{"compound": "Sc2InAlN4", "space_group": "P3m1", "system": "at 12 GPa", "method": "r²SCAN", "lattice parameter a [angstrom]": 3.580, "c-axis length [angstrom]": 8.792, "density [g/cm³]": 4.896, "mean distance to the closest neighbouring atom [angstrom]": 2.043, "distance from indium to the closest atom in its first coordination shell [angstrom]": 2.067, "maximum first-shell bond length around indium [angstrom]": 2.393}
{"compound": "Ac1 K1 Pb2 Se4", "space_group": "I4/mmm, no. 139", "method": "HSE", "lattice parameter a [angstrom]": 6.277, "c-axis length [angstrom]": 12.65, "density [g/cm³]": 6.641, "mean distance to the closest neighbouring atom [angstrom]": 3.112, "average bond length from Pb to its 6 closest atoms [angstrom]": 3.147}
{"compound": "Cu1 Nb2 Sb3", "space_group": "P-4m2, no. 115", "method": "r²SCAN", "lattice parameter a [angstrom]": 3.762, "c-axis length [angstrom]": 8.409, "density [g/cm³]": 8.577, "mean distance to the closest neighbouring atom [angstrom]": 2.791, "distance from niobium to the closest atom in its first coordination shell [angstrom]": 2.856, "maximum first-shell bond length around niobium [angstrom]": 3.009}
{"compound": "Cl2 P1 Rh1", "space_group": "P3m1, no. 156", "method": "r2SCAN+D3(BJ)", "lattice parameter a [angstrom]": 3.456, "c-axis length [angstrom]": 7.615, "density [g/cm³]": 4.316, "mean distance to the closest neighbouring atom [angstrom]": 2.210, "mean nearest-neighbour distance of Cl [angstrom]": 2.289}
{"compound": "Cd1 O2 Rb2", "space_group": "I4/mmm, no. 139", "method": "r²SCAN", "lattice parameter a [angstrom]": 4.106, "c-axis length [angstrom]": 14.51, "density [g/cm³]": 4.281, "mean distance to the closest neighbouring atom [angstrom]": 2.307}
{"compound": "15R-ZnS", "method": "r²SCAN", "lattice parameter a [angstrom]": 3.806, "c-axis length [angstrom]": 46.79, "density [g/cm³]": 4.136, "mean distance to the closest neighbouring atom [angstrom]": 2.333, "experiment": "a = 3.82, c = 46.8 Å (15R, hexagonal axes); ZnS (phase not stated): density = 4.1 g/cm³ (Ag-activated, small amount)"}
{"compound": "B2 O6 Pb1 Sn1", "space_group": "R-3, no. 148", "method": "r²SCAN", "lattice parameter a [angstrom]": 4.980, "c-axis length [angstrom]": 16.93, "density [g/cm³]": 6.076, "mean distance to the closest neighbouring atom [angstrom]": 1.564, "distance from boron to the closest atom in its first coordination shell [angstrom]": 1.376, "maximum first-shell bond length around boron [angstrom]": 1.376}
{"compound": "gamma-P3N5", "space_group": "Imm2, no. 44", "system": "-2% strain applied along the [100] axis", "method": "r²SCAN", "lattice parameter a [angstrom]": 2.559, "b lattice parameter [angstrom]": 12.91, "c-axis length [angstrom]": 4.432, "density [g/cm³]": 3.697, "mean distance to the closest neighbouring atom [angstrom]": 1.658, "distance from nitrogen to the closest atom in its first coordination shell [angstrom]": 1.560, "experiment": "P3N5 (Imm2): a = 2.613 Å (powder XRD, on the paper's own axes); unstrained P3N5 (γ, Imm2): density = 3.65 g/cm³"}